Ni15OsIr2Zn2 (R-3m)
functional: DFT (r2SCAN)
incompressibility: 223 GPa

Sr2Pb6La4V5S22 (P-1)
functional: r2SCAN+rVV10
incompressibility: 64 GPa

Ge11Se20F4 (P-4)
functional: r2SCAN+rVV10
incompressibility: 19 GPa

L12 FePt3 (Pm-3m)
functional: DFT (r2SCAN)
incompressibility: 250 GPa

rutile-type chromium dioxide
functional: DFT (r2SCAN)
incompressibility: 255 GPa
expt.: bulk modulus = 235 GPa (powder, high-pressure X-ray diffraction)

CsLi17VSb5S24 (P1)
functional: r2SCAN+rVV10
incompressibility: 25 GPa

thorium monosulfide (ThS) (Fm-3m)
functional: r2SCAN+rVV10
incompressibility: 128 GPa
expt.: bulk modulus = 145 GPa (high-pressure X-ray diffraction)

magnesium sulphide (MgS) (P4/m)
functional: DFT (r2SCAN)
incompressibility: 73 GPa
expt.: MgS (Fm-3m): bulk modulus = 78.9 GPa

Sc7B2N5H2 (P3m1)
functional: DFT (r2SCAN)
incompressibility: 185 GPa

Ta2WAu (P42/mmc)
functional: DFT (r2SCAN)
incompressibility: 238 GPa

Ti2W2N5 (P-3m1)
functional: DFT (r2SCAN)
incompressibility: 135 GPa

lead chromate (PbCrO4) (I41/amd)
functional: DFT (r2SCAN)
incompressibility: 66 GPa
expt.: PbCrO4 (P21/c): bulk modulus = 57 GPa (powder, 295 K, X-ray diffraction in a diamond cell)